DFT results

Q: What does rev-vdW-DF2 give for GaB3N2Sb2 (Pmm2)?
A: The atomic volume is 16 Å³/atom.

Q: What does PBE give for tetragonal Co6TaTi (P4/mmm, No. 123) (biaxial ε_∥ = +4.5%, (100) plane)?
A: The atomic volume is 12 Å³/atom.

Q: What does rigid-ion Morse (force field) give for orthorhombic ordered Li4Si0.5Ge0.5O4 (Amm2, No. 38) (-1.6% uniaxial deformation along [010])?
A: The atomic volume is 9 Å³/atom.

Q: What does LDA give for trigonal TiSnTe4 (P-3m1, No. 164) (6 GPa)?
A: The atomic volume is 24 Å³/atom.

Task: estimate the PET-OMAD-S (machine-learned potential) result for monoclinic Nb3Ta3As2P4 (Cm, No. 8) (biaxial ε_∥ = -3%, (001) plane).
Answer: atomic volume 16 Å³/atom

Task: estimate the LDA result for cubic ordered BaZr0.5Ti0.5O3 (Fm-3m, No. 225).
Answer: atomic volume 13 Å³/atom

Q: What does r²SCAN give for rhombohedral CsKH6SnO6 (R3, No. 146)?
A: The atomic volume is 12 Å³/atom.

Task: estimate the PET-MAD-S 1.6 (machine-learned potential) result for trigonal Ni2NBr (P3m1, No. 156).
Answer: atomic volume 14 Å³/atom

Task: estimate the LDA result for triclinic Ga2In2N3Sb (P1, No. 1).
Answer: atomic volume 17 Å³/atom

Task: estimate the PBEsol result for orthorhombic Al6P5As (C222, No. 21).
Answer: atomic volume 21 Å³/atom

Task: estimate the PBEsol result for rhombohedral FePd (R-3m, No. 166).
Answer: atomic volume 13 Å³/atom

Task: estimate the r²SCAN result for monoclinic In2Sc5N7 (C2/m, No. 12) (biaxial ε_∥ = -2.25%, (001) plane).
Answer: atomic volume 11 Å³/atom

Task: estimate the MACE-MPA-0 (machine-learned potential) result for B2 ZrOs.
Answer: atomic volume 18 Å³/atom
When it is measured, the volume is 17.37 Å³/atom (diffraction).

Task: estimate the SevenNet-l3i5 (machine-learned potential) result for tetragonal ordered HfSn0.5Si0.5O4 (I-4m2, No. 119) (biaxial ε_∥ = -1%, (100) plane).
Answer: atomic volume 12 Å³/atom

Q: What does PET-OMat-S (machine-learned potential) give for NbMoO5 (Amm2) (+1% biaxial strain in the (010) plane)?
A: The atomic volume is 14 Å³/atom.

Q: What does PBEsol give for tetragonal RuTiBa2O6 (P4/mmm, No. 123) (biaxial ε_∥ = -2%, (001) plane)?
A: The atomic volume is 12 Å³/atom.

Q: What does PET-OMat-S (machine-learned potential) give for monoclinic ZrO2 (biaxial ε_∥ = +1%, (001) plane)?
A: The atomic volume is 12 Å³/atom.
Experimentally, unstrained ZrO2 (P21/c) has a volume of 11.88 Å³/atom (diffraction).

Q: What does rev-vdW-DF2 give for trigonal ZrHf2S3Se3 (P3m1, No. 156) (biaxial ε_∥ = +1.5%, (0001) plane)?
A: The atomic volume is 24 Å³/atom.

Q: What does PBEsol give for zinc blende ScN?
A: The atomic volume is 14 Å³/atom.
Measurements on ScN (Fm-3m) find a volume of 11.39 Å³/atom (diffraction).

Q: What does PBE give for InAlSb2 (P3m1)?
A: The atomic volume is 33 Å³/atom.

Q: What does PET-MAD-S 1.6 (machine-learned potential) give for trigonal ordered Mg0.5Zn0.5O (P3m1, No. 156) (biaxial ε_∥ = -1%, (0001) plane)?
A: The atomic volume is 12 Å³/atom.

Q: What does PBE+D3(BJ) give for Ga4S3Te3 (C2/m) (at 3 GPa)?
A: The atomic volume is 22 Å³/atom.

Task: estimate the PBEsol result for Ti4NbN5 (Immm).
Answer: atomic volume 10 Å³/atom

Q: What does bond-order (force field) give for CdZnTe2 (P3m1) (-2.4% biaxial strain in the (0001) plane)?
A: The atomic volume is 30 Å³/atom.